DFT results

[r2SCAN meta-GGA] perovskite ZnKF3 (Pm-3m): atomic volume = 13.2 Å^3/atom; vs experiment: volume 13.29 Å³/atom (diffraction)
[r2SCAN meta-GGA] RbCrS2O8 (C2/m): atomic volume = 15.2 Å^3/atom
[DFT (PBE)] B2 UAs: atomic volume = 21.7 Å^3/atom; vs experiment: UAs (Fm-3m): volume 23.96 Å³/atom (diffraction)
[r²SCAN+rVV10] Mo3Te6Br (P-62m): net magnetization = 0.00 μB/atom